Computed values

Q: What does DFT-HSE06 give for AgAlSnTe4 (#82)?
A: The BTE-calculated κ_latt in the direction of easiest heat flow at 300 K (DFT-HSE06) is 2.54 W/(m·K).

Task: estimate the DFT-HSE06 result for aragonite-type LaBO3.
Answer: BTE-calculated κ_latt in the direction of easiest heat flow at 300 K (DFT-HSE06) 3.22 W/(m·K)

Task: estimate the DFT-HSE06 result for stannite-type CuZn2GaSe4 (temperature: 300).
Answer: BTE-calculated κ_latt in the direction of easiest heat flow at 300 K (DFT-HSE06) 9.21 W/(m·K), Tr(κ_L)/3 of the isotope-pure crystal at 300 K from the phonon Boltzmann equation with HSE06 8.64 W/(m·K), four-phonon scattering fraction for heat-carrying phonons at 300 K (BTE, HSE06) 13.0 %, mean free path above which phonons carry half of the heat at 300 K (Boltzmann transport, HSE06) 134.3 nm, aa component of the lattice thermal conductivity tensor at 300 K (phonon Boltzmann equation, DFT-HSE06) 8.16 W/(m·K) and phononic thermal conductivity κ_ph parallel to the crystallographic b axis at 300 K from the BTE at the HSE06 level 8.16 W/(m·K)

Task: estimate the DFT-HSE06 result for AlTaO4 (#12) (temperature: 300).
Answer: BTE-calculated κ_latt in the direction of easiest heat flow at 300 K (DFT-HSE06) 23.11 W/(m·K), Tr(κ_L)/3 of the isotope-pure crystal at 300 K from the phonon Boltzmann equation with HSE06 17.63 W/(m·K), four-phonon scattering fraction for heat-carrying phonons at 300 K (BTE, HSE06) 3.1 %, mean free path above which phonons carry half of the heat at 300 K (Boltzmann transport, HSE06) 102.6 nm, aa component of the lattice thermal conductivity tensor at 300 K (phonon Boltzmann equation, DFT-HSE06) 14.63 W/(m·K) and phononic thermal conductivity κ_ph parallel to the crystallographic b axis at 300 K from the BTE at the HSE06 level 23.11 W/(m·K)
In experiments on AlTaO4 (C2/m), the thermal conductivity is 3.9 W/(m K) (polycrystal, 94.5% dense, 298 K, laser flash with DSC heat capacity).

Q: What does DFT-HSE06 give for PdSeO4 (#15)?
A: The BTE-calculated κ_latt in the direction of easiest heat flow at 300 K (DFT-HSE06) is 8.68 W/(m·K).

Q: What does DFT-HSE06 give for Sr2Ag2NiO2Se2 (#139) (temperature: 300) (remark: without scattering by spins)?
A: The BTE-calculated κ_latt in the direction of easiest heat flow at 300 K (DFT-HSE06) is 1.58 W/(m·K), the Tr(κ_L)/3 of the isotope-pure crystal at 300 K from the phonon Boltzmann equation with HSE06 is 1.22 W/(m·K), the aa component of the lattice thermal conductivity tensor at 300 K (phonon Boltzmann equation, DFT-HSE06) is 1.58 W/(m·K), the phononic thermal conductivity κ_ph parallel to the crystallographic b axis at 300 K from the BTE at the HSE06 level is 1.58 W/(m·K) and the κ_L along c at 300 K (HSE06, phonon BTE) is 0.50 W/(m·K).

Q: What does DFT-HSE06 give for MgGa10O16 (#160) (temperature: 300)?
A: The BTE-calculated κ_latt in the direction of easiest heat flow at 300 K (DFT-HSE06) is 13.13 W/(m·K), the Tr(κ_L)/3 of the isotope-pure crystal at 300 K from the phonon Boltzmann equation with HSE06 is 12.58 W/(m·K), the four-phonon scattering fraction for heat-carrying phonons at 300 K (BTE, HSE06) is 3.7 %, the mean free path above which phonons carry half of the heat at 300 K (Boltzmann transport, HSE06) is 93.9 nm, the aa component of the lattice thermal conductivity tensor at 300 K (phonon Boltzmann equation, DFT-HSE06) is 12.18 W/(m·K) and the phononic thermal conductivity κ_ph parallel to the crystallographic b axis at 300 K from the BTE at the HSE06 level is 12.18 W/(m·K).

Task: estimate the DFT-HSE06 result for dolomite-type SrSn(BO3)2 (R-3).
Answer: BTE-calculated κ_latt in the direction of easiest heat flow at 300 K (DFT-HSE06) 8.93 W/(m·K)

Q: What does DFT-HSE06 give for Na2Ni3O6 (C2/m) (temperature: 300) (remark: without scattering by spins)?
A: The BTE-calculated κ_latt in the direction of easiest heat flow at 300 K (DFT-HSE06) is 15.58 W/(m·K), the Tr(κ_L)/3 of the isotope-pure crystal at 300 K from the phonon Boltzmann equation with HSE06 is 11.80 W/(m·K), the aa component of the lattice thermal conductivity tensor at 300 K (phonon Boltzmann equation, DFT-HSE06) is 15.58 W/(m·K), the phononic thermal conductivity κ_ph parallel to the crystallographic b axis at 300 K from the BTE at the HSE06 level is 15.00 W/(m·K) and the κ_L along c at 300 K (HSE06, phonon BTE) is 5.06 W/(m·K).

Task: estimate the DFT-HSE06 result for InRhF6 (R-3).
Answer: BTE-calculated κ_latt in the direction of easiest heat flow at 300 K (DFT-HSE06) 10.72 W/(m·K)

Q: What does DFT-HSE06 give for MgZn4S5 (P3m1)?
A: The BTE-calculated κ_latt in the direction of easiest heat flow at 300 K (DFT-HSE06) is 22.50 W/(m·K).

Q: What does DFT-HSE06 give for Ni3(AsO4)2 (#64) (temperature: 300) (remark: without scattering by spins)?
A: The BTE-calculated κ_latt in the direction of easiest heat flow at 300 K (DFT-HSE06) is 14.63 W/(m·K), the Tr(κ_L)/3 of the isotope-pure crystal at 300 K from the phonon Boltzmann equation with HSE06 is 12.85 W/(m·K), the aa component of the lattice thermal conductivity tensor at 300 K (phonon Boltzmann equation, DFT-HSE06) is 12.62 W/(m·K), the phononic thermal conductivity κ_ph parallel to the crystallographic b axis at 300 K from the BTE at the HSE06 level is 10.96 W/(m·K) and the κ_L along c at 300 K (HSE06, phonon BTE) is 14.63 W/(m·K).

Q: What does DFT-HSE06 give for Na2GeO3 (#36)?
A: The BTE-calculated κ_latt in the direction of easiest heat flow at 300 K (DFT-HSE06) is 5.16 W/(m·K).

Q: What does DFT-HSE06 give for Zr3O3N2 (#63)?
A: The BTE-calculated κ_latt in the direction of easiest heat flow at 300 K (DFT-HSE06) is 17.95 W/(m·K).

Q: What does DFT-HSE06 give for zincblende MgS (temperature: 300)?
A: The BTE-calculated κ_latt in the direction of easiest heat flow at 300 K (DFT-HSE06) is 42.28 W/(m·K), the Tr(κ_L)/3 of the isotope-pure crystal at 300 K from the phonon Boltzmann equation with HSE06 is 44.83 W/(m·K), the four-phonon scattering fraction for heat-carrying phonons at 300 K (BTE, HSE06) is 11.9 %, the mean free path above which phonons carry half of the heat at 300 K (Boltzmann transport, HSE06) is 65.3 nm, the aa component of the lattice thermal conductivity tensor at 300 K (phonon Boltzmann equation, DFT-HSE06) is 42.28 W/(m·K) and the phononic thermal conductivity κ_ph parallel to the crystallographic b axis at 300 K from the BTE at the HSE06 level is 42.28 W/(m·K).

Task: estimate the DFT-HSE06 result for kesterite-type Ag2ZnGeS4.
Answer: BTE-calculated κ_latt in the direction of easiest heat flow at 300 K (DFT-HSE06) 1.16 W/(m·K)